When P substituting for N in Zr2InN (P63/mmc) (12.5% P) is calculated with r²SCAN, the lattice constant a is 3.338 angstrom, the unit-cell parameter c is 14.91 angstrom, the ⟨dNN⟩ (dopant site, 6-fold coordination) is 2.445 angstrom and the ΔV/V (per-atom volumes) is 2.910 %. When PdRb₂I₂Br₄ (I4/mmm) is calculated with r²SCAN, the lattice constant a is 8.403 angstrom and the unit-cell parameter c is 8.909 angstrom. Experiment gives it a = 8.409, c = 9.023 Å. When In₂Se (C2/m) is calculated with GGA-PBEsol, the lattice constant a is 11.88 angstrom, the b-axis lattice constant is 4.348 angstrom, the unit-cell parameter c is 7.958 angstrom, the mass per unit volume is 6.518 g/cm^3, the mean NN distance is 2.812 angstrom and the β (conventional cell) is 130.1 degrees. Experiment gives In2Se (phase not stated) a density of 6.17 g/cm³. We ran r²SCAN on Li substituting for Si in In2Si2O7 (Fd-3m) (1 in 8) and found that its lattice constant a is 9.520 angstrom, its ⟨dNN⟩ (dopant site, 6-fold coordination) is 2.066 angstrom and its ΔV/V (per-atom volumes) is 2.769 %. When Ca3Ir2B (C2/c) is calculated with r²SCAN, the lattice constant a is 9.291 angstrom, the b-axis lattice constant is 8.399 angstrom and the unit-cell parameter c is 6.920 angstrom. When Bi substituting for Se in TaPtSe2Te2 (P-3m1) (1 in 8) is calculated with r²SCAN+rVV10, the lattice constant a is 3.738 angstrom, the unit-cell parameter c is 12.22 angstrom, the ⟨dNN⟩ (dopant site, 3-fold coordination) is 2.721 angstrom and the ΔV/V (per-atom volumes) is 0.451 %. When Mo₂Ta₅ (R-3m) is calculated with r²SCAN, the lattice constant a is 4.625 angstrom and the unit-cell parameter c is 19.56 angstrom. We ran r²SCAN on a P_C center (next to 3 Nb and 1 Si) in Nb₂ZrSi₂C₅ (P3m1) (1 of 20 replaced) and found that its lattice constant a is 3.306 angstrom, its unit-cell parameter c is 14.10 angstrom, its ⟨dNN⟩ (dopant site, 4-fold coordination) is 2.349 angstrom and its ΔV/V (per-atom volumes) is 2.227 %. When Mg2SnSiP4 (I-4) is calculated with r²SCAN, the lattice constant a is 5.800 angstrom and the unit-cell parameter c is 10.89 angstrom. We ran r²SCAN on a Sn_Ti center in Au₂Ti (I4/mmm) (Sn doping level: 11.1%) and found that its lattice constant a is 3.461 angstrom, its unit-cell parameter c is 8.605 angstrom, its ⟨dNN⟩ (dopant site, 10-fold coordination) is 2.875 angstrom and its ΔV/V (per-atom volumes) is 1.834 %. We ran r²SCAN on a Zn_Pd center (site 2 of 5) in Al₃Pd₁₂Nb (P4/mmm) (Zn doping level: 4.17%) and found that its lattice constant a is 3.925 angstrom, its unit-cell parameter c is 15.25 angstrom, its ⟨dNN⟩ (dopant site, 12-fold coordination) is 2.699 angstrom and its ΔV/V (per-atom volumes) is -0.422 %. When AlGa₂YN₄ (Pmm2) is calculated with HSE, the lattice constant a is 3.291 angstrom, the b-axis lattice constant is 6.846 angstrom, the unit-cell parameter c is 4.437 angstrom, the mass per unit volume is 5.173 g/cm^3, the mean NN distance is 1.957 angstrom and the mean nearest-neighbour (NN) distance of aluminum for a coordination number of 4 is 1.900 angstrom. When Ag substituting for Mg in Cs3MgH5 (I4/mcm) (1 in 4) is calculated with GGA-PBEsol, the lattice constant a is 8.112 angstrom, the unit-cell parameter c is 12.61 angstrom, the ⟨dNN⟩ (dopant site, 4-fold coordination) is 1.779 angstrom and the ΔV/V (per-atom volumes) is -0.810 %. We ran r²SCAN on PdTiPt₂SiGe (P4mm) and found that its lattice constant a is 3.841 angstrom, its unit-cell parameter c is 6.364 angstrom, its mass per unit volume is 11.41 g/cm^3, its mean NN distance is 2.464 angstrom, its average distance from Pd to the nearest atom is 2.387 angstrom and its average distance from Ti to the nearest atom is 2.499 angstrom. When Tl₂ScLuSe₄ (P2/m) is calculated with r²SCAN, the lattice constant a is 6.971 angstrom, the b-axis lattice constant is 4.027 angstrom, the unit-cell parameter c is 8.077 angstrom, the mass per unit volume is 7.223 g/cm^3, the mean NN distance is 2.895 angstrom and the mean nearest-neighbour (NN) distance of lutetium for a coordination number of 6 is 2.809 angstrom. When Ni substituting for Ir in Mg5IrPd4 (P4/mmm) (1 in 4) is calculated with r²SCAN, the lattice constant a is 3.169 angstrom, the unit-cell parameter c is 15.34 angstrom, the ⟨dNN⟩ (dopant site, 8-fold coordination) is 2.680 angstrom and the ΔV/V (per-atom volumes) is -0.300 %. When ReMo₃S₆Se₂ (Pmm2) is calculated with r²SCAN+D3(BJ), the lattice constant a is 3.214 angstrom, the b-axis lattice constant is 12.46 angstrom and the unit-cell parameter c is 5.563 angstrom. We ran r²SCAN on In₂Ag₃La (P6₃/mmc) and found that its lattice constant a is 4.816 angstrom, its unit-cell parameter c is 13.54 angstrom, its mass per unit volume is 8.452 g/cm^3, its mean NN distance is 2.950 angstrom and its minimum interatomic distance is 2.887 angstrom. When a slab cut parallel to the (100) plane of In₃Au (thickness: approx. 10 Å) is calculated with GGA-PBEsol, the lattice constant a is 5.877 angstrom, the b-axis lattice constant is 9.134 angstrom, the mean NN distance is 2.807 angstrom and the vertical distance between the top and bottom atoms is 8.361 angstrom. When a Cd_Mg center in Al₇Mg₂Ba₃ (C2/m) (1 of 6 replaced) is calculated with r²SCAN, the lattice constant a is 10.39 angstrom, the b-axis lattice constant is 5.996 angstrom, the unit-cell parameter c is 10.15 angstrom, the ⟨dNN⟩ (dopant site, 6-fold coordination) is 2.927 angstrom and the ΔV/V (per-atom volumes) is -0.164 %. We ran r²SCAN on Cu₅Rh (C2/m) and found that its lattice constant a is 7.987 angstrom, its b-axis lattice constant is 3.659 angstrom, its unit-cell parameter c is 5.116 angstrom, its mass per unit volume is 9.765 g/cm^3, its mean NN distance is 2.525 angstrom and its β (conventional cell) is 106.9 degrees. When a Zn_As center in rocksalt UAs (1 of 16 replaced) is calculated with GGA-PBEsol, the lattice constant a is 5.686 angstrom, the ⟨dNN⟩ (dopant site, 6-fold coordination) is 2.874 angstrom and the ΔV/V (per-atom volumes) is -0.034 %. When Ta substituting for W (12-fold site) in W (Pm-3n) (1 in 32) is calculated with GGA-PBEsol, the lattice constant a is 5.039 angstrom, the ⟨dNN⟩ (dopant site, 12-fold coordination) is 2.832 angstrom and the ΔV/V (per-atom volumes) is 0.365 %. When a P_Se center (site 2 of 3) in Zn₆S₂Se₃Te (Cm) (1 of 9 replaced) is calculated with r²SCAN, the lattice constant a is 13.22 angstrom, the b-axis lattice constant is 3.944 angstrom, the unit-cell parameter c is 11.35 angstrom, the ⟨dNN⟩ (dopant site, 4-fold coordination) is 2.292 angstrom and the ΔV/V (per-atom volumes) is -0.863 %. We ran r²SCAN+rVV10 on Re substituting for Se (site 1 of 2) in epsilon-InSe (P-6m2) (1 in 16) and found that its lattice constant a is 4.032 angstrom, its unit-cell parameter c is 16.14 angstrom, its ⟨dNN⟩ (dopant site, 3-fold coordination) is 2.771 angstrom and its ΔV/V (per-atom volumes) is -3.565 %. When a Cl_Se center in ordered Cd₀.₂₅Hg₀.₇₅Se (I-42m) (1 of 16 replaced) is calculated with r²SCAN, the lattice constant a is 6.220 angstrom, the unit-cell parameter c is 12.35 angstrom, the ⟨dNN⟩ (dopant site, 4-fold coordination) is 2.963 angstrom and the ΔV/V (per-atom volumes) is 1.444 %. We ran r²SCAN on VNb₈ (C2/m) and found that its lattice constant a is 10.30 angstrom, its b-axis lattice constant is 9.824 angstrom, its unit-cell parameter c is 3.265 angstrom, its mass per unit volume is 8.378 g/cm^3, its mean NN distance is 2.782 angstrom and its mean nearest-neighbour (NN) distance of vanadium for a coordination number of 8 is 2.778 angstrom. We ran r²SCAN on TaAg4 (I4/m) and found that its lattice constant a is 6.384 angstrom, its unit-cell parameter c is 4.197 angstrom, its mass per unit volume is 11.89 g/cm^3, its mean NN distance is 2.842 angstrom and its mean nearest-neighbour (NN) distance of silver for a coordination number of 12 is 2.895 angstrom. We ran r²SCAN on Ag₂Pd₃S (P4₁32) and found that its lattice constant a is 7.287 angstrom. Measurements on it find a = 7.229 Å (single crystal, 293 K, single-crystal X-ray diffraction). When ordered Ge₀.₇₅Si₀.₂₅ (P3) is calculated with r²SCAN, the lattice constant a is 6.841 angstrom and the unit-cell parameter c is 6.525 angstrom. When Na substituting for Ti (12-fold site) in Ti5Te4 (I4/m) (1 in 15) is calculated with r²SCAN, the lattice constant a is 10.22 angstrom, the unit-cell parameter c is 3.813 angstrom, the ⟨dNN⟩ (dopant site, 12-fold coordination) is 2.991 angstrom and the ΔV/V (per-atom volumes) is 1.852 %. When Ag₂ScNaCl₆ (R3) is calculated with HSE, the lattice constant a is 6.833 angstrom and the unit-cell parameter c is 18.27 angstrom.